DFT results

compound, symmetry, system, method, remark, magnetic moment per atom [μ_B/atom], experiment
hexagonal ReZrS2Te2, P-6m2, -, PBE+D3(BJ), doubtful, 0.0, -
Tl2CrF5, Cmcm, -, PBE+U, -, 0.0, -
MnB2, P6/mmm, -3.6% biaxial strain in the (11-20) plane, r2SCAN, not the ground state, 0.8, "unstrained MnB2 (P6/mmm): saturation moment per atom 0.19 μB (per Mn atom, corrected for Mn3B4 impurity)"
trigonal AgCo, P3m1, -1% biaxial strain in the (0001) plane, optB88-vdW, -, 0.8, -
cubic FeRu, Pm-3m, -, PBE, -, 1.5, -
B2 MnPd, Pm-3m, +3% biaxial strain in the (110) plane, PW91+SOC, -, 0.0, -
monoclinic FeMn3P4, Pm, -, AM05, -, 0.5, -
monoclinic V2TiWSe8, C2/m, -, r2SCAN+rVV10, -, 0.3, -
Co3NiCu, R3m, "+1.6% uniaxial strain along [0001], other dimensions held", PBE, -, 1.1, -
monoclinic Sn11ZnNi2Co2, P2/m, -, PBE, -, 0.0, -
CaCu5-type Ni5Y, -, -, PBE, -, 0.2, -
VTiSe2Te2, -, "ultrathin sheet, -1% biaxial strain in its plane", PBE, -, 0.2, -
hexagonal FeTe, P63/mmc, -, WC, -, 1.1, -
monoclinic Mn8K2O17, C2/m, -, r2SCAN, -, 0.9, -
trigonal MoFePSb, P3m1, -, WC, -, 0.3, -
Fe5Co3Pt2, R-3m, -, PBE, -, 2.1, -
cubic Ni, Fm-3m, -, r2SCAN, -, 0.7, saturation moment per atom 0.6 μB (bulk value)
hexagonal Sr3B2Mn3O12, P-62m, -, PBE+U, -, 0.5, -
hexagonal Co3Ti3Ge2Si, P-62m, -, PBEsol, -, 0.0, -
CoSi, P4/mmm, -, WC, -, 0.2, -
LaCrO3, R-3c, -, PBE, -, 0.0, -
tetrataenite (FeNi), -, -, r2SCAN, -, 1.8, "Fe0.5Ni0.5 (alloy, Fm-3m): saturation moment per atom 1.65 μB (magnetisation)"
tetragonal CoFe6Mn, P4/mmm, -1% biaxial strain in the (001) plane, PBE, -, 2.0, -
tetragonal Hg2MnS3, I-4m2, -, r2SCAN+rVV10, -, 0.0, -
orthorhombic SnHfGa2Cu2O8, Imm2, on the lattice of Cu2In2HfSnO8, r2SCAN, -, 0.0, -
D03-ordered AlFe3, -, -, WC, -, 1.4, saturation moment per atom 1.3 μB
orthorhombic Fe4Ru, Fmmm, +3.6% shear strain between [001] and [100], PBEsol, -, 2.0, -
ReW2S3Se3, -, ultrathin sheet, PBE, -, 0.1, -
rhombohedral Al2Cu3Ru3, R-3m, -, PBE, -, 0.3, -
orthorhombic VFe2O3F3, Pmn21, -, PBE+U, -, 0.0, -
cubic Ta2Mn2O7, Fd-3m, +1.6% biaxial strain in the (001) plane, PBEsol+U, not the ground state, 0.9, -
HfNb2TiO8, Cmm2, -, LDA, -, 0.0, -